First-principles data

orthorhombic ordered ZnSn₀.₅Ge₀.₅As₂ (space group Ama2, #40) by DFT (PBEsol) → cell volume per atom 23.8 A^3/atom
cubic MnV (space group Pm3̄m, #221) by PET-OMat-S (machine-learned potential) → cell volume per atom 11.9 A^3/atom; vs observed: volume 12.19 Å³/atom (diffraction)
monoclinic C₃H₉ClSi (space group P2₁/m, #11), +2% (100) biaxial strain by r2SCAN+D3(BJ) → cell volume per atom 11.2 A^3/atom; vs observed: unstrained C3H9ClSi (P21/m): volume 11.72 Å³/atom (157 K, diffraction)
PSe2 (space group C2) by rev-vdW-DF2 (remark: doubtful: it relaxed to a cell whose proportions differ from the given one's by over 8%) → cell volume per atom 25.0 A^3/atom